Simulation summary

HSE06@PBE predicts that hexagonal BN (-1.5% axial strain in the [0001] direction) has a theoretical band gap of 4.68 eV. In the lab, unstrained BN (hexagonal, P63/mmc) shows a band gap of 6.5 eV (approximate). MACE-MPA-0 (machine-learned potential) predicts that MgCdAlGa3O8 [R3m] has a VRH shear modulus G of 65.67 GPa, a Young's modulus (Voigt–Reuss–Hill average) of 173.2 GPa, an elastic tensor component C$_{11}$ of 271.9 GPa, an elastic tensor component C$_{12}$ of 119.0 GPa, an elastic tensor component C$_{13}$ of 92.46 GPa and an elastic tensor component C$_{33}$ of 281.4 GPa. DFT-r2SCAN predicts that H$_2$Mg$_2$SiO$_5$ [Imm2] (-1% isotropic strain within the (001) plane) has a lattice parameter a of 8.385 Å, a b-axis lattice constant of 10.62 Å, a cell length c of 5.113 Å, a ρ of 2.315 g/cm^3, a mean distance to the closest neighbouring atom of 1.457 Å and a d$_{min}$(Si–first shell) of 1.619 Å. DFT-PBEsol gives WMoN [I41md] a lattice parameter a of 4.238 Å, a cell length c of 7.920 Å, a ρ of 13.72 g/cm^3, a mean distance to the closest neighbouring atom of 2.088 Å, a d$_{min}$(N–first shell) of 2.087 Å and a maximum first-shell N–neighbour separation r$_{max}$ of 2.122 Å. DFT-PBEsol predicts that Hf$_2$RuVO$_8$ [Cmm2] has a formation energy of -2.65 eV/atom. PBEsol+D3(BJ) gives AgCuCl$_2$ [P3m1] (pressure: 6 GPa) (remark: doubtful: it relaxed to a cell whose proportions differ from the given one's by over 8%) a theoretical band gap of 0.58 eV. MACE-MPA-0 (machine-learned potential) predicts that MnS [R$\bar{3}$m] has a V/N of 16.8 Å3/atom. In experiments on MnS (F-43m), the volume is 21.95 Å³/atom (diffraction). MACE-MPA-0 (machine-learned potential) predicts that LiInO$_2$ [P6$_3$/mmc] has a V/N of 14.0 Å3/atom. DFT-PBE gives gray antimony (Sb) (-1.5% isotropic strain within the (0001) plane) (remark: without LO-TO splitting) an ω$_{max}$(Γ) of 153 cm^-1. Experiment gives unstrained Sb (rhombohedral beta-phase (grey arsenic type), R-3m) a highest zone-centre phonon of 149.2 cm⁻¹ (Raman spectroscopy). PET-OMat-S (machine-learned potential) predicts that ordered Hf$_{0.5}$Zr$_{0.5}$O$_2$ [I4$_1$/a] (-2.4% axial strain in the [001] direction) has a V/N of 11.2 Å3/atom. DFT-PBEsol predicts that Ni3TeO6 [R3] (-3% biaxial strain in the (0001) plane, other dimensions held) (remark: doubtful: the gap is so narrow that the bands may be inverted) has a m$_e$* of 0.47 m₀. DFT-PBE gives PbZrO$_3$ [P4mm] a ρ of 7.683 g/cm^3, a mean distance to the closest neighbouring atom of 2.150 Å, a lattice parameter a of 4.163 Å, a cell length c of 4.319 Å and a mean first-shell distance ⟨R⟩ for the O site of 2.082 Å. Measurements on PbZrO3 (Pbam) find a density of 8.3 g/cm³.